When SnCo₂ (Cmcm, no. 63) is calculated with r2SCAN meta-GGA (remark: the magnetic order is undecided), the largest atomic moment is 1.75 μB, the magnetisation is 0.75 T and the size of the spin polarisation at Fermi level is 61 %. When SnCo2 (P63/mmc) is measured, the saturation moment per atom is 0.2667 μB (polycrystal, 10 K, magnetometry).

We ran r2SCAN+U on Fe7O8 (P-1) and found that its largest atomic moment is 3.97 μB, its magnetisation is 0.29 T and its lead of parallel spins over the best other order is -42 meV per magnetic atom.

When Ti4Ir3 (I4/mmm) is calculated with r2SCAN meta-GGA (remark: the magnetic order is undecided), the largest atomic moment is 0.17 μB, the magnetisation is 0.07 T, the size of the spin polarisation at Fermi level is 16 % and the lead of parallel spins over the best other order is 1 meV per magnetic atom.

When Au₄CeBaGe₄ (P4/mmm, no. 123) is calculated with r2SCAN meta-GGA (remark: the magnetic order is undecided), the largest atomic moment is 1.05 μB, the magnetisation is 0.00 T, the size of the spin polarisation at Fermi level is 0.00 % and the lead of parallel spins over the best other order is -3 meV per magnetic atom.

We ran r2SCAN meta-GGA on Dy2CuGe4O12 (P-1) (remark: 4f moments left out; the magnetic order is undecided) and found that its largest atomic moment is 0.71 μB, its magnetisation is 0.05 T and its lead of parallel spins over the best other order is 0.0 meV per magnetic atom.

We ran r2SCAN meta-GGA on Be₂Ru (Fd-3m, no. 227) and found that its largest atomic moment is 0.65 μB, its magnetisation is 0.26 T, its size of the spin polarisation at Fermi level is 39 % and its lead of parallel spins over the best other order is 14.3 meV per magnetic atom.

When Sr5Ti5O13 (P-1) is calculated with r2SCAN meta-GGA, the largest atomic moment is 0.38 μB, the magnetisation is 0.16 T, the size of the spin polarisation at Fermi level is 97 % and the lead of parallel spins over the best other order is 16 meV per magnetic atom.

When CoMoTi₄ (P-3m1, no. 164) is calculated with r2SCAN meta-GGA, the largest atomic moment is 1.24 μB, the magnetisation is 0.00 T, the size of the spin polarisation at Fermi level is 0.00 % and the lead of parallel spins over the best other order is -27 meV per magnetic atom.